{"compound": "ordered ScSbSe₁.₅Te₁.₅", "space_group": "Pm", "system": "at 2 GPa", "method": "HSEsol", "theoretical VBM–CBM gap [eV]": 0.56}
{"compound": "BaSnO3", "space_group": "R-3", "system": "at 10 GPa", "method": "PBEsol", "CBM effective mass [m_0]": 0.36, "experimental value": "BaSnO3 (phase not stated): electron mass 0.19 m_e (film, La-doped, extrapolated to conduction band minimum, IR spectroscopy and ellipsometry)"}
{"compound": "Sn₄TiSSe₉", "space_group": "P3m1", "method": "r2SCAN+rVV10", "C13 [GPa]": 11.88, "C33 [GPa]": 29.75, "C44 [GPa]": 8.78, "VRH Poisson's ratio": 0.246}
{"compound": "Al₆N₂P₃As", "space_group": "P3m1", "system": "-1% biaxial strain in the (0001) plane", "method": "r²SCAN", "atomic volume [Å³ per atom]": 16.9}
{"compound": "ordered Ca₀.₅Sr₀.₅InCl₃", "space_group": "R3", "method": "HSE06", "theoretical min. direct gap [eV]": 4.716}
{"compound": "GeBi2Te4", "space_group": "R-3m", "system": "-1.2% uniaxial strain along [11-20]", "method": "r2SCAN+rVV10", "atomic volume [Å³ per atom]": 32.4, "experimental value": "unstrained GeBi2Te4 (R-3m): volume 29.61 Å³/atom (diffraction)"}
{"compound": "K3TeF", "space_group": "Pm-3m", "method": "PBEsol+D3(BJ)", "theoretical VBM–CBM gap [eV]": 2.74}
{"compound": "HfVW₂N₂", "space_group": "Amm2", "method": "PBEsol+DMFT", "largest screened d-shell local moment in the paramagnetic phase [μ_B]": 0.188, "largest instantaneous d-shell magnetic moment [μ_B]": 1.789, "m*/m_band": 1.104}
{"compound": "Sc₄Co₂PdZn", "space_group": "R3̄m", "system": "no spin", "method": "vdW-DF2", "density of states N(E) averaged over approximately EF ± 0.4 eV [states/eV per atom]": 0.706}
{"compound": "Rh3Te2", "space_group": "R32", "method": "r²SCAN", "formation enthalpy [eV/atom]": -0.25}
{"compound": "Ni₆Ga₂Cd", "space_group": "C2/m", "method": "r²SCAN", "theoretical VBM–CBM gap [eV]": 0.00}
{"compound": "AlAsO₄", "space_group": "Cmcm", "method": "SevenNet-l3i5 (machine-learned potential)", "formation enthalpy [eV/atom]": -1.91, "experimental value": "AlAsO4 (P3121): formation enthalpy -1431.1 kJ/mol (298.15 K)"}
{"compound": "Na3Ba3Sb2Bi", "space_group": "P-62m", "system": "+3.6% shear strain between [11-20] and [0001]", "method": "PBEsol", "theoretical VBM–CBM gap [eV]": 0.67}
{"compound": "hexagonal TaSi₂", "method": "mTASK", "density of states N(E) averaged over approximately EF ± 0.2 eV [states/eV per atom]": 0.303}
{"compound": "CoGa₂O₆", "space_group": "Pnnm", "system": "on the lattice of IrGa2O6", "method": "HSE06", "largest local magnetic moment (spin contribution) [μ_B]": 0.787}
{"compound": "Pb2SSe", "system": "sheet, -0.8% biaxial strain in its plane", "method": "PBEsol", "remark": "doubtful", "conduction band minimum below the vacuum level [eV]": 3.03}
{"compound": "CuHg₂AlTe₄", "space_group": "Pmn2₁", "system": "-3% uniaxial strain along [100]", "method": "r²SCAN", "atomic volume [Å³ per atom]": 30.8}
{"compound": "TaNbRu4", "space_group": "P-3m1", "method": "r²SCAN", "atomic volume [Å³ per atom]": 15.3}
{"compound": "GeH₃BCl₅PSn", "space_group": "P2₁/m", "system": "at 1 GPa", "method": "rVV10", "theoretical VBM–CBM gap [eV]": 1.53}
{"compound": "ordered Sr₀.₅Ca₀.₅O", "space_group": "P3̄m1", "system": "P-3m1 order with 38% unlike pairs", "method": "HSE06", "atomic volume [Å³ per atom]": 15.3}
{"compound": "TiSnPt₂S₈", "space_group": "C2/m", "method": "PBEsol", "remark": "doubtful", "harmonic mean of the directional hole effective masses [m_0]": 0.598}
{"compound": "Cs₄RbAuO₂Te", "space_group": "P4/mmm", "method": "HSE06", "theoretical min. direct gap [eV]": 2.262}
{"compound": "LaSiBi₂", "space_group": "P4/mmm", "method": "r²SCAN", "bulk modulus [GPa]": 59}
{"compound": "Mo₅Al₂C₂N", "space_group": "R3̄m", "system": "at 15 GPa", "method": "PET-OMAD-S (machine-learned potential)", "atomic volume [Å³ per atom]": 11.6}
{"compound": "Sc₄BiS₃", "space_group": "I4/mmm", "system": "-1% uniaxial strain along [110]", "method": "PBEsol", "density of states N(E) averaged over approximately EF ± 0.2 eV [states/eV per atom]": 0.466, "strain energy per atom [meV/atom]": 0.604, "uniaxial normal stress (compression negative) [GPa]": -0.949}
{"compound": "In₃GaNAs₃", "space_group": "R3m", "method": "PBEsol", "density of states N(E) averaged over approximately EF ± 0.2 eV [states/eV per atom]": 0.138}
{"compound": "Ag3TaSSe3", "space_group": "R3m", "method": "PBEsol", "formation enthalpy [eV/atom]": -0.41}
{"compound": "C₄H₃Cl₂NS", "space_group": "P2₁/c", "system": "at 1.5 GPa", "method": "r2SCAN+D3(BJ)", "atomic volume [Å³ per atom]": 12.9, "experimental value": "C4H3Cl2NS (P21/c) at ambient pressure: volume 15.05 Å³/atom (293 K, diffraction)"}
{"compound": "ordered K₀.₅Na₀.₅TlCl₄", "space_group": "I4̄", "system": "-1% uniaxial strain along [100]", "method": "DD-r2SCANH", "theoretical VBM–CBM gap [eV]": 4.85}
{"compound": "Ga4AlN2P3", "space_group": "R3m", "system": "at 10 GPa", "method": "PET-OMat-S (machine-learned potential)", "atomic volume [Å³ per atom]": 15.4}
{"compound": "AgGaGeSe₄", "space_group": "I4̄", "method": "vdW-DF-C09", "atomic volume [Å³ per atom]": 25.3}
{"compound": "CsGaSe₂", "space_group": "C2/c", "method": "r²SCAN", "theoretical VBM–CBM gap [eV]": 2.94}